Computed values

NiCoCeAs₂ (space group P4/nmm, #129) | rMS-RPBEl | near-Fermi-level density of states (DOS, window half-width ≈ 0.2 eV) 0.631 states/eV per atom
Ruddlesden-Popper Zr₃Ba₄S₁₀ (space group I4/mmm, #139) | PBEsol | volume 26 Å³/atom
Al₄Pd₂Sc₃ (space group P-6, #174), fixed Sc₃Pd₂In₄ cell | HSE06 | near-Fermi-level density of states (DOS, window half-width ≈ 0.2 eV) 0.265 states/eV per atom
NiMnSrGe₂ (space group C2, #5) | HSE06 (remark: doubtful: it includes the strain energy of another functional's geometry) | ΔE relative to the I-4m2 configuration -11.45 meV per atom
FeSeO (space group P2₁/c, #14), +2.4% equibiaxial strain in (100) | r2SCAN | strain-induced change in total energy 14.90 meV per atom | mean biaxial stress (tension positive) 7.973 GPa
In₂Co₂Ir₂ZrHf (space group P-4m2, #115), -2.4% equibiaxial strain in (001) | LDA | near-Fermi-level density of states (DOS, window half-width ≈ 0.2 eV) 0.647 states/eV per atom | maximum site-projected spin moment 0.000 Bohr magnetons | spin polarization near the Fermi level 11.90 %
GaCsSe₃ (space group Cc, #9) | PBEsol | volume 32 Å³/atom; vs measured: GaCsSe3 (P21/c): volume = 32.34 Å³/atom (diffraction)
InCo₆Mn₅ (space group Cmmm, #65) | BEEF-vdW | near-Fermi-level density of states (DOS, window half-width ≈ 0.4 eV) 0.748 states/eV per atom | spin polarization near the Fermi level 65.92 % | maximum site-projected spin moment 2.999 Bohr magnetons
Ti₂BiNaO₆ (space group R3, #146), -2.4% equibiaxial strain in (0001) | r2SCAN | a 5.334 angstrom | lattice parameter c 13.86 angstrom | theoretical density 6.183 g/cc | average distance from each atom to its closest neighbor 1.957 angstrom | shortest Bi–X distance (X in the first shell) 2.327 angstrom | distance from Bi to its farthest first-shell neighbor 2.390 angstrom; vs measured: unstrained Na0.5Bi0.5TiO3 (alloy, rhombohedral perovskite, R3c): density = 6.01 g/cm³ (ceramic, X-ray density, powder XRD Rietveld)
Co₄V₃TiSi₄ (space group Pm, #6) | PET-OMat-S (machine-learned potential) | volume 12 Å³/atom
AlSc₂Si₂ (space group Immm, #71) | r2SCAN | calculated band gap 0.0 eV
BaP₂HfO₆ (space group R-3, #148) | MACE-MPA-0+D3(BJ) (machine-learned potential) (remark: doubtful: it relaxed to a cell whose proportions differ from the given one's by over 8%) | E_form -2.8 eV atom⁻¹